{"formula": "β-Hg3K2Ge2S8", "case": "under uniaxial strain of +3% in the [100] direction", "xc": "GGA-PBEsol", "cell volume per atom [A^3/atom]": 26.0, "experiment": "unstrained Hg3K2Ge2S8 (C2): volume = 25.76 Å³/atom (293 K, diffraction)"}
{"formula": "SiGe7", "sg": "Amm2", "xc": "Tersoff (force field)", "cell volume per atom [A^3/atom]": 22.3}
{"formula": "SnCu2GeO4", "sg": "Cm, No. 8", "xc": "rev-vdW-DF2", "cell volume per atom [A^3/atom]": 15.4}
{"formula": "V3ZrN4", "sg": "R-3m, No. 166", "case": "pressure: 2 GPa", "xc": "GGA-PBE", "cell volume per atom [A^3/atom]": 9.5}